First-principles data

Formula	Symmetry	Case	observed	Theory	Remark	Result
InAl	P4/mmm	(101)-oriented surface, 7.7 Å thick	-	DFT-PBE	-	average distance from each atom to its closest neighbor 2.985 angstrom; z_max − z_min of the slab's atomic positions 5.368 angstrom; shortest interatomic distance 2.891 angstrom
Pb3CdSe4	R-3m	Bi substituting for Pb (site 1 of 2), 1 in 12	-	DFT-PBEsol	-	cell length a 4.238 angstrom; c 41.29 angstrom; mean dopant–neighbour distance over the 6 closest atoms 2.972 angstrom; atomic volume change ΔΩ/Ω_0 -0.039 %
ZnCd2Te3	P3m1	(11-20)-oriented surface, 9.0 Å thick	-	hybrid DFT (HSE06)	-	computed band gap 2.39 eV
rock salt NaF	Fm-3m	(001)-oriented surface, 7.0 Å thick	-	DFT-PBEsol	-	electron affinity χ 1.01 eV
Si2Ge2H	-	2D sheet	-	DFT-PBEsol	-	computed smallest valence-to-conduction band gap at the same k-point 0.576 eV
MgGeN2	P3m1	(11-20)-oriented surface, 6.4 Å thick	-	SevenNet-l3i5+D3(BJ) (machine-learned potential)	-	E_surf 1.47 J/m2
RuC2	Pmmn	-	-	DFT (r2SCAN)	-	electronic DOS in a window of about ±0.4 eV centered on the Fermi energy 0.567 states/eV per atom
Ti2S3Se	Cm	2D sheet, 2-layer	-	DFT (LDA)	doubtful	electron affinity χ 5.99 eV
NiCo2Fe	I-4m2	(100)-oriented surface, 5.2 Å thick	-	DFT-PBEsol	-	net spin moment 1.71 μB per atom
Fe6Mn	C2/m	(001)-oriented surface, 5.6 Å thick	-	DFT-PBE	-	E_surf 2.92 J/m2
Al6NbTa	C2/m	-	-	PET-OMat-S (machine-learned potential)	-	formation energy -0.37 eV per atom
Cd6S3Te2Se	P31m	-	-	hybrid DFT (HSE06)	-	computed band gap 1.17 eV
Al2Ga2N3As	P3m1	neutral Ga vacancy (next to 4 N), 32-atom simulation cell	-	DFT-PBEsol	doubtful	electronic DOS in a window of about ±0.4 eV centered on the Fermi energy 0.083 states/eV per atom
C	R-3m	2D sheet, 3-layer	C (graphene monolayer, P63/mmc): work function = 4.4 eV (monolayer, UPS)	DFT (LDA)	-	work function 4.67 eV
trigonal Ti2C	R-3m	(11-20)-oriented surface, 6.2 Å thick	-	DFT-PBE	-	average distance from each atom to its closest neighbor 2.051 angstrom; z_max − z_min of the slab's atomic positions 4.591 angstrom; shortest interatomic distance 2.008 angstrom
fluorite-type BaCl2	-	(111)-oriented surface, 8.5 Å thick	-	DFT (r2SCAN)	-	ionization potential 7.41 eV